DFT results

HSE06 run on BN (P-6m2), sheet, 3 layers finished: ionization potential = 6.58 eV
PBEsol run on CaNi4PbSi2 (P-6m2), neutral Si-on-Pb antisite, 32-atom cell finished: mean outward shift of the defect site's first shell of neighbours = -0.195 Å, largest shift of a host atom = 0.238 Å
LDA run on SrPbTi₂O₆ (I4̄2m) finished: energy of formation = -3.07 eV per atom
PBEsol run on ZrTiO₄(100) slab (I4̄m2), 7.8 Å thick film finished: surface energy = 0.69 J/m²
r²SCAN run on MnPt₃, slab cut parallel to the (111) plane, ca. 9 Å thick, outermost manganese exchanged for tantalum finished: net moment = 0.61 μB per atom
LDA run on β-GaSe (P63/mmc), sheet, 2 layers finished: ionization potential = 5.70 eV [measured: GaSe (P-6m2): ionisation energy 5.4 eV (ultraviolet photoemission in ultrahigh vacuum)]
LDA run on InGa₂SbAs₂ (P3m1), neutral vacancy on the antimony sublattice, 24-atom host supercell finished: density of states within about 0.4 eV of the Fermi level = 0.122 states/eV per atom
LDA run on Pb₂SnBr₂I₄ (P3m1), neutral vacancy on the iodine sublattice (site 2 of 4), 36-atom host supercell finished: net spin moment of the cell = 0.992 μB, largest spin moment on one atom = 0.265 μB
r2SCAN+SOC run on Al₃N₂As(100) slab (Imm2), 4.9 Å thick film finished: calculated smallest direct gap = 1.639 eV
SevenNet-l3i5 (machine-learned potential) run on corundum-type Co₂O₃ finished: bulk modulus = 437 GPa
PET-OMat-S+D3(BJ) (machine-learned potential) run on Ga₄TeSe₃ (P3m1) finished: bulk modulus = 30 GPa
PBEsol run on SnSi₂GeO₈ (P1̄) finished: longitudinal speed of sound in a polycrystal = 8.854 km/s, transverse speed of sound in a polycrystal = 5.112 km/s, elastic Debye temperature = 805.5 K
PBE run on VCoSi (F4̄3m) finished: elastic constant C44 = 112.2 GPa, Poisson's ratio (Hill average) = 0.269, longitudinal speed of sound in a polycrystal = 7.598 km/s, transverse speed of sound in a polycrystal = 4.270 km/s, elastic Debye temperature = 597.9 K
WC run on TiIn (Imma) finished: density of states within about 0.4 eV of the Fermi level = 0.852 states/eV per atom
PBEsol run on Fe₂Co₃Ag₃ (P4mm), substitutional nickel impurity at the iron site (4-fold site), dopant: Ni, 12.5% finished: lattice constant a = 3.816 Å, lattice constant c = 7.178 Å, mean distance from the doped site to its 4 nearest neighbours = 2.399 Å, change in volume per atom = -0.221 %
PET-MAD-S 1.6 (machine-learned potential) run on Al₂InGa₃As₄N₂ (Cm) finished: shear modulus (Hill average) = 50.45 GPa, Young's modulus (Hill average) = 127.2 GPa, highest zone-centre vibration of the computed cell = 676.1 cm⁻¹, energy of mixing from Al2InGa3As6 and Al2InGa3N6 in the P31m structure = 151.3 meV/atom, Poisson's ratio (Hill average) = 0.260, longitudinal speed of sound in a polycrystal = 5.483 km/s
LDA run on HgZn3S4 (Pm), P substituting for S (site 3 of 4), under +2% of biaxial strain in the (010) plane ({11-20} on the underlying hexagonal axes), 1 in 16 (remark: doubtful: it includes the strain energy of another functional's geometry) finished: substitution energy = 2.36 eV
r²SCAN run on ScAl₃N₄ (Pm3̄m), substitutional oxygen impurity at the nitrogen site (next to 6 Al), dopant: O, 25% (remark: doubtful) finished: net spin moment of the cell = 0.148 μB, largest spin moment on one atom = 0.039 μB
r²SCAN run on β-BaZn₂P₂(100) slab, 4.0 Å thick film finished: electron affinity = 2.03 eV
PW91 run on Sb₂SeTe₂, 2D form (remark: doubtful) finished: ionization potential = 5.10 eV
PBEsol run on ZnSnTe3 (R3m), (11-20) surface, 4.2 Å film finished: mean distance to the nearest neighbour = 2.742 Å, distance between the film's outermost nuclei = 2.493 Å, shortest distance between two atoms = 2.675 Å
optB88-vdW run on zincblende BeSe (F4̄3m) finished: volume = 17.4 Å³ per atom
LDA run on SnGeTe₂ (R3m), substitutional carbon impurity at the germanium site (site 1 of 2), 1-in-8 replacement finished: calculated gap between filled and empty levels = 0.176 eV
LAK run on Hf2V2TiN5 (Immm) (remark: doubtful: it includes the strain energy of another functional's geometry) finished: energy of formation = -1.48 eV per atom